DFT results

Q: What does HSE06@PBE give for α-Ga4GeO8?
A: The calculated widest DOS gap near the Fermi level EF is 3.724 eV and the calculated occupied-unoccupied gap is 3.724 eV.

Task: estimate the LAK result for a neutral Ti-on-Zr antisite in ZrTiNO (space group R3m) (28-atom cell).
Answer: DOS within ~0.4 eV of EF 0.404 states/eV per atom

Q: What does revPBE give for AlGaScN3 (space group Imm2, no. 44)?
A: The calculated widest DOS gap near the Fermi level EF is 1.646 eV and the calculated occupied-unoccupied gap is 1.646 eV.

Q: What does GGA-PBEsol give for the (0001) surface of Zr3CN (space group R-3, no. 148) (21.1 Å thick film)?
A: The work function φ is 4.7 eV.

Q: What does r²SCAN give for the (110) surface of rock salt HfC (6.6 Å thick film)?
A: The DOS within ~0.2 eV of EF is 0.167 states/eV per atom.

Task: estimate the r²SCAN result for a neutral aluminum-site vacancy in Al4NiCoRh2 (space group P4/mmm, no. 123) (cell size N_atoms = 32) (remark: doubtful).
Answer: total magnetization of the cell 0.843 μ_B

Q: What does r2SCAN+rVV10 give for ordered In0.5Ga0.5S (space group R3m, no. 160)?
A: The E_f is -0.7 eV/atom.

Q: What does PBE0@PBE give for a 2D sheet of ZrSnF6 (space group P2/c, no. 13) (N = 2 layers)?
A: The electron affinity (EA) is 1.5 eV.

Q: What does SCAN give for the (11-20) surface of NaYF4 (space group R-3m) (7.9 Å film)?
A: The electron affinity (EA) is 1.2 eV.

Task: estimate the revPBE+D3(BJ) result for barium incorporated on the potassium sublattice in ordered Rb0.5K0.5H (space group R-3m, no. 166) (substitution level 1/7) (remark: doubtful: the moment doesn't fit the electron count, so bands are partly filled on this k-mesh).
Answer: total magnetization of the cell 0.860 μ_B and maximum spin magnetic moment on a single atom 0.366 μ_B

In experiments on bulk TaNO (C2/m), the smallest direct gap is 2.59 eV (powder, optical).
Task: estimate the r²SCAN result for the (001) surface of TaNO (space group C2/m, no. 12) (6.4 Å thick film).
Answer: calculated min. direct gap 2.372 eV

Q: What does r²SCAN give for Al12P9Sb2As (space group Cm, no. 8)?
A: The E_f is -0.6 eV/atom.